Calculations on TaNb2C3 (R32) (under uniaxial strain of +3% in the [0001] direction) with SCAN yield a DOS within ~0.2 eV of E_F of 0.773 states/eV per atom. With SevenNet-0 (machine-learned potential), we obtain for Zn2HfSnO6 (R3) (remark: without LO-TO splitting) a top zone-centre optical mode of 686 1/cm. With DFT (PBEsol), we obtain for Ti3Co3GeSi2 (P-62m) (at 6 GPa) a DOS within ~0.2 eV of E_F of 0.722 states/eV per atom. With DFT (PBE), we obtain for TiBrCl (P4/nmm) a unit-cell edge length a of 4.580 angstrom, a lattice parameter c of 6.456 angstrom, a density of 4.002 g/cm3 and an avg. NN distance r_NN of 2.791 angstrom. Calculations on Zn4Ta2O9 (P-3c1) (under biaxial strain of +2% in the (10-10) plane) with DFT-LDA yield an average electron effective mass of 0.49 mₑ. Calculations on ZrTi3O8 (C222) with DFT (PBE) yield an average electron effective mass of 0.68 mₑ. Calculations on Y2Sc2AlInP6 (P2/m) with DFT (PBEsol) yield a volume per atom of 19.6 Å^3/atom. In the lab, BiFeO3 (R3c) shows an ordered moment of 4.11 μB (rhombohedrally distorted perovskite, single crystal, for Fe). Calculations on rhombohedral BiFeO3 (R3c) with DFT (PBE) (remark: not the ground state) yield a DOS within ~0.2 eV of E_F of 0.603 states/eV per atom, a spin polarization near E_F of -55.95 % and a maximum site-projected spin moment of 3.055 μB. Calculations on SiIn (I-4m2) with PET-MAD-S 1.6 (machine-learned potential) yield an E_f of 0.45 eV atom⁻¹. With PBE+D3(BJ), we obtain for ScSbSeTe2 (R3m) an E_f of -0.77 eV atom⁻¹. With PET-OMAD-S (machine-learned potential), we obtain for Mg2Sn2As3 (R3m) (under biaxial strain of -3% in the (10-10) plane) an E_strain of 9.885 meV per atom and a direction-averaged in-plane stress σ_ip (positive for tension) of -2.403 GPa. As measured, PtSe2 (1T, P-3m1) has a band gap of 0.62 eV (film, bilayer, scanning tunneling spectroscopy). Calculations on PtSe2 (P-3m1) (same cell size and shape as SnSe2) with HSE03 yield a theoretical band gap of 0.74 eV.